InVO4-III was studied in PBEsol0, where its calculated band gap equals 5.38 eV. Within r²SCAN, IrCu8 (I4/mmm) (+1.5% uniaxial strain along [110]) is found to have a density of states within about 0.2 eV of the Fermi level of 0.437 states/eV per atom, an energy relative to the unstrained cell of 0.732 meV/atom and a uniaxial stress, positive in tension of 1.226 GPa. Within PBEsol, Ba2CaSnSe3S (Pm) is found to have a volume of 29.7 Å³/atom. ordered Hg0.5Cd0.5Te (Pmc21) was studied in LDA, where its volume equals 33.5 Å³/atom. Within r2SCAN+rVV10, Cs2SrPb2Se4 (C2/m) is found to have a calculated band gap of 1.41 eV. Within r²SCAN, Zn4O3S (I-42m) (at p = 4 GPa) is found to have a volume of 13.0 Å³/atom. Within PET-OMAD-S (machine-learned potential), ordered SnS0.8Te0.2 (C2/m) is found to have an energy of formation of -0.41 eV/atom. Within PET-OMat-S+D3(BJ) (machine-learned potential), chalcostibite CuSbS2 (Pnma) (remark: without LO-TO splitting) is found to have a top optical phonon of 353 cm-1. When CuSbS2 (chalcostibite, Pnma) is measured, the highest zone-centre phonon is 335 cm⁻¹ (film, Raman). Within PET-OMat-S (machine-learned potential), Sc2NiAl (Pmm2) is found to have an energy of formation of -0.43 eV/atom. YSi2 (P6/mmm) was studied in HSE06, where its density of states within about 0.2 eV of the Fermi level equals 0.560 states/eV per atom and its mean Fermi velocity equals 7.184 10⁵ m/s. GaAl3BAs5 (R3m) (-0.75% isotropic strain within the (0001) plane) was studied in PBEsol, where its lowest optical phonon at the zone centre (negative if imaginary) equals 45.60 cm⁻¹. Within PBEsol+D3, MgZn2N2 (P-3m1) (-1% biaxial strain in the (0001) plane) is found to have a volume of 10.4 Å³/atom. Within SevenNet-0 (machine-learned potential), HfTiTaPd (P4mm) (remark: doubtful: it relaxed to a cell whose proportions differ from the given one's by over 8%) is found to have an elastic constant C44 of 19.41 GPa and a Poisson's ratio (Hill average) of 0.446. Ba2PbF6 (Immm) was studied in PBE0, where its calculated band gap equals 7.06 eV. TiRh2In (P4/mmm) was studied in r²SCAN (remark: doubtful), where its resistivity times mean free path, ρλ (along c) equals 53.58 10⁻¹⁶ Ω m². Within PET-MAD-S 1.6 (machine-learned potential), Zr5Ag (P4/mmm) is found to have a lowest optical phonon at the zone centre (negative if imaginary) of 70.43 cm⁻¹. Within PET-OMAD-S (machine-learned potential), KLuS2 (R-3m) is found to have a lowest optical phonon at the zone centre (negative if imaginary) of 92.51 cm⁻¹, a mean lattice thermal conductivity at 300 K of 2.547 W/(m K), a lattice thermal conductivity across the c axis at 300 K of 2.672 W/(m K), a lattice thermal conductivity along the c axis at 300 K of 2.298 W/(m K) and a mean lattice thermal conductivity at 300 K with a single isotope of each element of 2.554 W/(m K). ordered Hg0.75Zn0.25Te (Amm2) was studied in PBEsol, where its volume equals 32.8 Å³/atom. Within PBEsol, ZnBi2ZrO6 (R3) is found to have a lowest optical phonon at the zone centre (negative if imaginary) of 80.11 cm⁻¹, a mean electronic relative permittivity of 6.206, a long-wavelength refractive index (mean over directions) of 2.491 and a birefringence (extraordinary less ordinary index) of -0.106. Within HISS, Ga2PN (P4/mmm) is found to have a calculated band gap of 0.00 eV. Zn3HgS2Se2 (R3m) was studied in Stillinger-Weber (force field), where its elastic constant C44 equals 28.41 GPa, its Poisson's ratio (Hill average) equals 0.321, its longitudinal speed of sound in a polycrystal equals 4.459 km/s, its transverse speed of sound in a polycrystal equals 2.287 km/s and its elastic Debye temperature equals 269.5 K. Within PBEsol, MgCN2 (R-3m) is found to have a calculated band gap of 0.59 eV. Within OFR2, RuAl (P4/mmm) is found to have a reflectance at 589 nm of 26.91 %, a refractive index at 589 nm of 1.490, an extinction coefficient at 589 nm of 1.398, a refractive index at 193 nm of 2.769 and an extinction coefficient at 193 nm of 0.997. CdZnSnSe4 (I-4) was studied in r²SCAN, where its hole mass (harmonic mean over directions) equals 0.326 m_e.